DFT results

TiMn2CdO6 (R3), lattice fixed to that of CdMn2SnO6; PBEsol+U; total magnetic moment per atom: 0.80 μB per atom
ZnCuIrSr (R3m), under uniaxial strain of -1% in the [1-100] direction; PBEsol; lowest ω_opt(Γ) (< 0 if imaginary): 64.04 cm-1
Tl2GaAl2N5 (I-4m2); PBEsol (remark: without LO-TO splitting); ω_max(Γ): 672 cm-1
HfZrTiSe6 (P312), at 1.5 GPa; r2SCAN+D3(BJ); average volume per atom: 23.3 Å³/atom
MgCsSb (P4/nmm); HSE12; calculated band gap: 1.53 eV
Co5Ni (P2/m); PBEsol; total magnetic moment per atom: 1.45 μB per atom
LiC (Immm); PBEsol; lowest ω_opt(Γ) (< 0 if imaginary): 290.5 cm-1
Na3PSe4 (Pmn21); HSE06; formation energy from the elements: -0.80 eV per atom
ordered Ba0.75Ca0.25 (Fm-3m); rMS-RPBEl (remark: doubtful); Fermi velocity averaged over the Fermi surface: 1.899 10⁵ m/s
CaFr2H4 (I4/mmm); r2SCAN+SOC; me*: 0.54 m₀
AgZn5 (P4/mmm); HSE06; lowest ω_opt(Γ) (< 0 if imaginary): 55.59 cm-1
MgHfZrAg (P4mm); PBEsol; lowest ω_opt(Γ) (< 0 if imaginary): 97.10 cm-1; basal-plane ρe-ph at 300 K: 19.53 micro-ohm cm; c-axis resistivity due to electron-phonon scattering at 300 K: 18.78 micro-ohm cm; electron-phonon coupling constant λ: 0.258; electron mean free path at 300 K: 10.70 nm
Al2In2PSb2As (C2); SCAN; calculated band gap: 1.00 eV
TaRbF6 (Fm-3m), under uniaxial strain of +2% in the [111] direction; r²SCAN (remark: without LO-TO splitting); ω_max(Γ): 692 cm-1
Ga2AgZr (P4/mmm), pressure: 4.5 GPa; rev-vdW-DF2; density of electronic states g(E) within roughly 0.2 eV on either side of the Fermi level: 0.353 states/eV per atom; Fermi velocity averaged over the Fermi surface: 6.307 10⁵ m/s
Al2Pd5La (I4/mmm); SCAN (remark: doubtful: it includes the strain energy of another functional's geometry); formation energy from the elements: -0.99 eV per atom
AlGa3As2Sb2 (P3m1); HSE06; calculated smallest valence-to-conduction band gap at the same k-point: 0.217 eV
orthorhombic tridymite (SiO2) (C2221), under uniaxial strain of -3% in the [001] direction; PBEsol; average volume per atom: 14.8 Å³/atom [experimental value: unstrained SiO2 (C2221): volume = 15.08 Å³/atom (diffraction)]
PtPd5V2 (I4/mmm); PBEsol (remark: not the ground state); bulk elastic modulus: 223 GPa
GaIn4PAs4 (Imm2), under uniaxial strain of -1.6% in the [010] direction; BEEF-vdW; strain energy per atom: 1.690 meV per atom; stress along the uniaxial loading direction (positive for tension): -1.189 GPa
Zn3Cd2SnTe6 (P3m1); HSE06; calculated band gap: 1.10 eV
rock-salt BaO, pressure: 1 GPa; HSE06; calculated band gap: 3.23 eV [experimental value: BaO (Fm-3m) at ambient pressure: band gap = 3.95 eV]
PtNi5 (Cmmm); HSE06; calculated band gap: 0.00 eV
Mn5Ge (Cmmm); PET-OMat-S (machine-learned potential); polycrystalline shear modulus in the Voigt-Reuss-Hill approximation: 79.58 GPa; aggregate Young's modulus Y (VRH): 182.4 GPa; Voigt-Reuss-Hill Poisson ratio ν_VRH: 0.146; polycrystalline longitudinal elastic wave velocity vl: 4.831 km s⁻¹; aggregate shear-wave velocity VS: 3.109 km s⁻¹; Debye temperature (elastic): 448.0 K